DFT results

We ran HSE06@PBE on a sheet of BiSbS3 in Cm (1 layer) (remark: doubtful) and found that its electron affinity is 4.9 eV.
We ran MACE-MPA-0 (machine-learned potential) on ordered ZnGe0.5Si0.5N2 in Pc and found that its formation enthalpy is -0.5 eV/atom.
When the (001) surface of Ni2AuSn in Cmcm (6.5 Å film) is calculated with DFT-PBEsol, the surface energy σ is 1.3 J/m².
We ran HSE06@PBE on a two-dimensional crystal of gallium monotelluride (GaTe) and found that its electron affinity is 3.6 eV.
We ran revTPSS on HfTa2C3 in P-3m1 and found that its mean density of states in a window of roughly ±0.4 eV centred on E_F is 0.284 states/eV per atom.
When the N_C⁰ defect in TiW2CN2 in P-6m2 (24-atom cell) is calculated with DFT-PBE, the mean density of states in a window of roughly ±0.4 eV centred on E_F is 0.203 states/eV per atom.
We ran DFT-r2SCAN on Ti3W2Si3 in P6_3/mcm (remark: doubtful: the average over energy may be far from the value at the Fermi level itself, and can even change the other way) and found that its mean density of states in a window of roughly ±0.4 eV centred on E_F is 0.618 states/eV per atom.
We ran vdW-DF-cx on ordered In0.25Ga0.75P0.25Sb0.75 in Pm and found that its mean density of states in a window of roughly ±0.4 eV centred on E_F is 0.074 states/eV per atom and its mixing enthalpy with respect to Amm2 Ga4PSb3 and Amm2 In4PSb3 is 14.87 meV/atom.
When the (110) surface of V in Im-3m (6.3 Å film) is calculated with DFT-PBE (remark: doubtful: it includes the strain energy of another functional's geometry), the surface energy σ is 2.4 J/m². Experimentally, V (bcc, Im-3m) has a mean surface energy of 2.5 J/m².
When Ga2InSb3 (11-20) in P3m1 (6.6 Å film) is calculated with DFT-PBEsol (remark: doubtful: the gap is so narrow that the bands may be crossed or inverted), the calculated band gap is 0.0 eV.
We ran HSE06@PBE on the (11-20) surface of Ga2AlPAs2 in P3m1 (4.0 Å film) and found that its calculated direct band gap is 2.623 eV.
We ran PBE+D3 on NaIn2 (10-11) in P6/mmm (11.1 Å film) and found that its mean density of states in a window of roughly ±0.2 eV centred on E_F is 0.471 states/eV per atom.
We ran DFT-r2SCAN on Sn3CGe2 in P3m1 (remark: doubtful) and found that its mean density of states in a window of roughly ±0.2 eV centred on E_F is 0.096 states/eV per atom.
When PtPd5Si3 in Amm2 is calculated with DFT-PBEsol (remark: without LO-TO splitting), the highest phonon wavenumber at q = 0 (without LO–TO splitting) is 377 cm-1.
We ran non-SCC DFTB (tight binding) on Si2CN4 in Aea2 and found that its volume per atom is 12 A^3/atom.
When the Mn_Sn defect in SnGe5 in P3m1 (1 in 4) is calculated with LAK (remark: doubtful: it includes the strain energy of another functional's geometry), the substitution energy is 0.9 eV.
We ran DFT-r2SCAN on the Sn_i⁰ defect in Ag9Ga2Sn in P-3 (36-atom cell) (remark: doubtful: the cell, or its vacuum, may be too small for this result) and found that its largest displacement of a host atom is 1.492 angstrom.
We ran DFT (LDA) on the (11-20) surface of CoNiCu2Al6 in P3m1 (8.1 Å film) and found that its electron work function is 4.7 eV.
We ran DFT-PBEsol on RuPdSi4 in R-3m and found that its a is 4.005 angstrom, its lattice parameter c is 19.76 angstrom, its mass per unit volume is 5.804 g/cm³, its mean distance to the closest neighbouring atom is 2.431 angstrom and its minimum atomic pair distance r_min is 2.411 angstrom.
When Cu3AgI4 in P-43m is calculated with DFT-r2SCAN (remark: doubtful: it includes the strain energy of another functional's geometry), the formation enthalpy is -0.3 eV/atom.
When a neutral Al vacancy (site 4 of 4) in Ga2Al4PAs5 in P3m1 (36-atom cell, from the pure elements) is calculated with DFT-r2SCAN (remark: doubtful: it includes the strain energy of another functional's geometry), the formation enthalpy is 4.6 eV.
When the Zn_Ga⁰ defect in indium gallium zinc oxide (InGaZnO4) in R3m (28-atom cell) is calculated with DFT (LDA) (remark: doubtful), the total spin magnetic moment of the cell is 0.912 μB.
We ran DFT-PBE on the V_Mg⁰ defect (next to 1 Se and 3 Te) in Mg3SSeTe in P3m1 (54-atom cell) (remark: doubtful) and found that its total spin magnetic moment of the cell is 0.496 μB and its max. atomic spin moment m_s is 0.074 μB.
We ran SevenNet-0+D3(BJ) (machine-learned potential) on Na2H8AsPO10 in Pm and found that its aggregate shear-wave velocity V_S is 2.560 km s⁻¹ and its elastic Debye temperature θ_D is 396.2 K.
We ran DFT (LDA) on a two-dimensional crystal of Ge2Al2Se5 in P-3m1 (1 layer) and found that its calculated direct band gap is 0.971 eV.
We ran HSEsol on ordered HgS0.5Se0.5 (11-20) in P3m1 (4.3 Å film) and found that its calculated band gap is 2.2 eV.
When the Ti_Ni defect (site 5 of 8) in ordered Ni2Ge0.25Si0.75 in Pm (1 in 16) is calculated with DFT-PBEsol, the a is 4.962 angstrom, the b lattice parameter is 3.720 angstrom, the lattice parameter c is 7.221 angstrom, the mean dopant-site bond length (CN = 13) is 2.610 angstrom and the ΔV/V (per-atom volumes) is 2.407 %.
When GeS in R3m is calculated with SCAN, the volume per atom is 20 A^3/atom. Experiment gives GeS (Pnma) a volume of 20.48 Å³/atom (diffraction).
When the V_C⁰ defect in TaNbC in P3m1 (27-atom cell) is calculated with DFT-PBE, the mean density of states in a window of roughly ±0.4 eV centred on E_F is 0.502 states/eV per atom.
When the H_i⁰ defect in 2H delafossite GaCuO2 (32-atom cell, from the pure elements) is calculated with DFT-PBE, the formation enthalpy is 0.8 eV.
When ordered Sn0.125Si0.875 in P-43m is calculated with DFT-PBE, the calculated band gap is 0.2 eV.
We ran DFT-PBEsol on the V_Co⁰ defect in cattierite (cobalt disulphide) (24-atom cell) (remark: doubtful) and found that its total spin magnetic moment of the cell is 3.192 μB.